Calculations on rock-salt HfN (space group Fm-3m) with optB88-vdW yield a polycrystalline shear modulus G of 154 GPa, an isotropic modulus of elasticity E of 390 GPa, an effective isotropic Poisson ratio of 0.266, an elastic tensor component C11 of 602 GPa, an elastic tensor component C12 of 116 GPa and an elastic tensor component C13 of 116 GPa. Measurements on HfN (Fm-3m) find a shear modulus of 202 GPa (cubic), a Young's modulus of 464 GPa (NaCl type), a Poisson's ratio of 0.25 (cubic), a C11 of 679 GPa (rock salt) and a C12 of 119 GPa (rock salt).

With AM05, we obtain for rutile OsO2 a net magnetization of 0.00 μ_B/atom.

With HSE06+D3, we obtain for monoclinic Na6Si3OS8 (space group P2_1/c) a heat of formation of -1.36 eV atom⁻¹.

Calculations on cubic perovskite KMnF3 (space group Pm-3m) with rev-vdW-DF2 yield a mean atomic volume of 14.7 Å³/atom. Measurements on KMnF3 (Pm-3m) find a volume of 14.68 Å³/atom (240 K, diffraction).

With vdW-DF3-opt2, we obtain for tetragonal NaInTe2 (space group I4/mcm) a theoretical band gap of 0.46 eV.

With r²SCAN, we obtain for monoclinic ZnAs2 a unit cell dimension a of 9.274 Å, a length of lattice vector b of 7.690 Å, a c-axis length of 8.015 Å and an angle between the a and c axes of 102.48 °. As measured, it has a = 9.287, b = 7.691, c = 8.01 Å (X-ray diffraction, on the paper's own axes).

With r2SCAN+D4, we obtain for cubic EuTiO3 (space group Pm-3m) a heat of formation of -3.51 eV atom⁻¹.

With BLYP, we obtain for Sr (space group Fm-3m) a unit cell dimension a of 6.076 Å. Experiment gives it a = 6.085 Å (fcc, 298 K).

With PBE0, we obtain for MoSi2-type OsAl2 a theoretical min. direct gap of 2.77 eV.

With revPBE, we obtain for CrB-type NbB a unit cell dimension a of 3.315 Å, a length of lattice vector b of 8.787 Å and a c-axis length of 3.182 Å. Experimentally, it has a = 3.297, b = 8.722, c = 3.165 Å (on the paper's own axes).

Calculations on cubic NiSe2 with revPBE+D3 (remark: D3 may have made this false) yield a net magnetization of 0.00 μ_B/atom.

With rev-vdW-DF2, we obtain for zinc blende InAs (remark: without LO-TO splitting) a highest-frequency Γ mode without LO–TO splitting of 203 cm⁻¹. Experiment gives it a highest zone-centre phonon of 214.8 cm⁻¹.

With PBE+D3, we obtain for NaInSe2 (space group R-3m) a heat of formation of -0.84 eV atom⁻¹.

With PBE+D3, we obtain for C15 HfV2 (space group Fd-3m) a bulk elastic modulus of 155 GPa. As measured, it has a bulk modulus of 117 GPa (sound velocity).

With RPBE, we obtain for L12 TiRh3 a heat of formation of -0.62 eV atom⁻¹.

Calculations on trigonal BiTeI (space group P3m1) (r2SCAN+rVV10 optimized structure) with HSE (remark: on the structure from r²SCAN+rVV10) yield an optical dielectric constant of 10.2. Experimentally, it has an electronic permittivity of 19 (in the basal plane).